SevenNet-0 (machine-learned potential) gives cubic W₂MoCo (space group #225) a mean atomic volume of 14.9 A^3/atom.

Measurements on Al0.5In0.5P (alloy, F-43m) find a smallest direct gap of 2.69 eV (film, 5 K). GW (G₀W₀@PBEsol) predicts that CuPt-ordered InAlP₂ (under 0.5 GPa) has a computed Eg^dir of 2.376 eV.

In the lab, GaTe (P63/mmc) shows a smallest direct gap of 1.45 eV (film, optical transmission). PBEsol+D3 predicts that hexagonal GaTe (space group #194) has a computed energy band gap of 0.00 eV.

LDA gives cubic Ba₃SrTe₄ (space group #221) (uniaxial [110] strain of -1%) a hole effective mass (harmonic mean over directions) of 0.318 mₑ, a strain energy of 0.488 meV atom⁻¹ and a tension-positive uniaxial stress of -0.397 GPa.

Experiment gives unstrained C (diamond, Fd-3m) a band gap of 5.3 eV (298 K). PBE gives C (space group Fd-3m) (-2% uniaxial strain along [001]) a computed energy band gap of 3.59 eV.

PBE predicts that hexagonal TaMo₂C₃ (space group #187) (uniaxial [0001] strain of -1.6%) has an average transverse strain of 0.325 %.

BLYP predicts that rhombohedral MgGeN₂ (space group #160) (remark: doubtful: it includes the strain energy of another functional's geometry) has a ΔEf of -0.38 eV/atom.

In the lab, unstrained IrO2 (P42/mnm) shows a volume of 10.68 Å³/atom (diffraction). vdW-DF-C09 predicts that rutile IrO₂ (biaxial ε∥ = +0.75%, (001) plane) has a mean atomic volume of 10.7 A^3/atom.

r2SCAN0 gives monoclinic ScGa₂BN₄ (space group #6) a computed energy band gap of 4.56 eV.

As measured, YF3 (Pnma) has a volume of 11.96 Å³/atom (diffraction). PBEsol gives trigonal YF₃ (space group #164) (remark: doubtful) a mean atomic volume of 14.4 A^3/atom.

r2SCAN predicts that Sc3GaAl2N6 (space group Amm2) (+2.4% biaxial strain in the (100) plane, other dimensions held) has an electron effective mass m* of 0.33 mₑ.

PBEsol+D3 gives InGaN2 (space group P3m1) (remark: without LO-TO splitting) a highest phonon wavenumber at q = 0 (without LO–TO splitting) of 667 cm-1.